DFT-PBEsol gives Na₂Li₂SSe in P4mm, #99 an E_form of -1.20 eV/atom. DFT-r2SCAN predicts that Ni₂CuIn in I4/mmm, #139 has an ab-plane ρ × λ of 13.42 10⁻¹⁶ Ω m² and a ρλ product along [001] of 6.636 10⁻¹⁶ Ω m². SevenNet-0 (machine-learned potential) predicts that Ca₂Si₃O₈ in C2/m, #12 has an incompressibility of 136 GPa. DFT-PBEsol predicts that LaYNi₄In₂ in P-6m2, #187 has a calculated energy band gap of 0.00 eV. r2SCAN+D3(BJ) predicts that Ba2SH2 in P-3m1 (at 4.5 GPa) has a softest optical mode frequency at q = 0 (negative if unstable) of 80.91 cm⁻¹, a mean electronic dielectric constant ε∞ of 4.137, a long-wavelength refractive index n∞ averaged over polarisation directions of 2.034 and a birefringence n∥ − n⊥ relative to the optic axis of 0.009. N12 predicts that Pb₅SnTe₆ in C2/m, #12 has a hole effective mass mh* harmonically averaged over directions of 0.118 m0. DFT (LDA) gives hexagonal FeGe in P6/mmm, #191 (-3% biaxial strain in the (10-10) plane) a calculated energy band gap of 0.00 eV. In experiments on unstrained FeGe (hexagonal kagome (CoSn type), P6/mmm), the band gap is 0 eV (metallic, no gap). N12 gives CuAu-type CuInSe₂ an average volume per atom of 24.3 Å^3/atom. Experimentally, CuInSe2 (I-42d) has a volume of 24.24 Å³/atom (diffraction). HSE12s predicts that CaLaRu₂Sn₂ in P4mm, #99 has an electronic DOS in a window of about ±0.2 eV centered on the Fermi energy of 0.442 states/eV per atom, a Hill shear modulus of 38.85 GPa, a Young's modulus E in the Hill approximation of 98.62 GPa, an elastic stiffness c11 of 160.8 GPa, an elastic stiffness c12 of 57.44 GPa and an elastic stiffness c13 of 32.03 GPa. DFT-HSE06 gives Au₂CaSiS₄ in Pmn2₁, #31 (remark: doubtful: it includes the strain energy of another functional's geometry) an E_form of -0.78 eV/atom. PET-OMat-S (machine-learned potential) predicts that Li₄SrAs₂ in R-3m, #166 (remark: without LO-TO splitting) has a highest phonon wavenumber at q = 0 (without LO–TO splitting) of 415 cm⁻¹. DFT-r2SCAN predicts that Cd₂Hg₂ZnSe₅ in Cm, #8 (-0.75% biaxial strain in the (001) plane) (remark: without LO-TO splitting) has a highest phonon wavenumber at q = 0 (without LO–TO splitting) of 207 cm⁻¹.